Computed values

[r2SCAN+rVV10] MgInAlS4 [I-4]: bulk modulus B = 40 GPa
[r2SCAN+DMFT at 600 K, paramagnetic, with an assumed rate for phonons] CuRhRuO4 (copper rhodium ruthenium oxide) [Imma], double counting: following, bands: r2scan, kelvin: 600 (remark: with mostly assumed scattering): ρ_DMFT(600 K) = 211 μΩ·cm, Seebeck coefficient S at T = 600 K from dynamical mean-field theory = 42 uV/K
[r2SCAN meta-GGA] Sr4TiNb3O12 (strontium titanium niobium oxide) [Im-3m], (100)-oriented surface: surface energy γ = 1.28 J m⁻²
[HSE06 hybrid DFT] Mg3ZnGe4As8 [P-4]: calculated band gap = 1.36 eV
[r2SCAN+rVV10] Sc3As2Te [P-3m1]: volume per atom = 21.9 Å³ per atom
[r2SCAN meta-GGA] LuAgMgTe3 (lutetium silver magnesium telluride) [R3m]: density = 6.43 g cm⁻³, ΔE vs. competing phases = 61 meV atom⁻¹, cohesive energy of the solid = 3.58 eV/atom
[r2SCAN meta-GGA] ScAl2N3 [Cmc21]: formation energy from the elements = -1.70 eV/atom
[r2SCAN+U] Ca4CrV3O12 [I41/a]: formation energy from the elements = -2.92 eV/atom
[r2SCAN+rVV10] Ca-Bi compound CaBi2 [Cmcm]: volume per atom = 30.6 Å³ per atom [measured: volume = 30.82 Å³/atom (diffraction)]
[r2SCAN meta-GGA] Ni4SiP7 [R3], (3-2-12) surface, no spin: surface energy γ = 1.27 J m⁻²
[Meep, on r2SCAN] Co-Ru compound Co3Ru [P-6m2]: wire-grid polarizer extinction ratio at 248 nm = 21.4 dB, optical transmission through the wire-grid polarizer (WGP) at 248 nm = 52 %
[HSE06 hybrid DFT] CaCdZnSb2 (calcium cadmium zinc antimonide) [P3m1]: calculated band gap = 0.56 eV
[G0W0 from r2SCAN] chalcopyrite MgSiN2: calculated lowest direct energy gap at the G0W0 level including spin–orbit interaction = 5.75 eV, calculated energy of the minimum direct gap above Eg in G₀W₀ with SO coupling = 0.23 eV
[r2SCAN meta-GGA] Ni-Cu compound Ni2Cu3 [C2/m]: formation energy from the elements = 0.04 eV/atom
[HSE06 hybrid DFT] LiCdSb (lithium cadmium antimonide) [F-43m]: calculated band gap = 1.05 eV
[r2SCAN+rVV10] Ta2WSb [P42/mmc]: volume per atom = 17.5 Å³ per atom
[DFT (PBEsol)] Ca4In2N (calcium indium nitride) [I41/amd]: shear modulus μ = 36 GPa, elastic modulus (E) = 85 GPa
[HSEsol] MgNi3O4 [Pm-3m]: volume per atom = 8.8 Å³ per atom
[r2SCAN meta-GGA] LiAlGe7 [P-43m]: formation energy from the elements = -0.07 eV/atom
[r2SCAN meta-GGA] WIrB4 (tungsten iridium boride) [Pmma]: bulk modulus B = 317 GPa
[r2SCAN+U] Zn2NiSeO6 [C2/c]: density = 5.75 g cm⁻³, ΔE vs. competing phases = 35 meV atom⁻¹
[r2SCAN meta-GGA] BaLa2NbN4F [I4/mcm]: bulk modulus B = 119 GPa
[HSE06 hybrid DFT] orthorhombic LaTaO4: calculated minimum direct band gap = 5.03 eV
[r2SCAN meta-GGA] Ir-Cu-Al compound IrCuAl3 [P3m1]: net spin moment = 0.00 μB per atom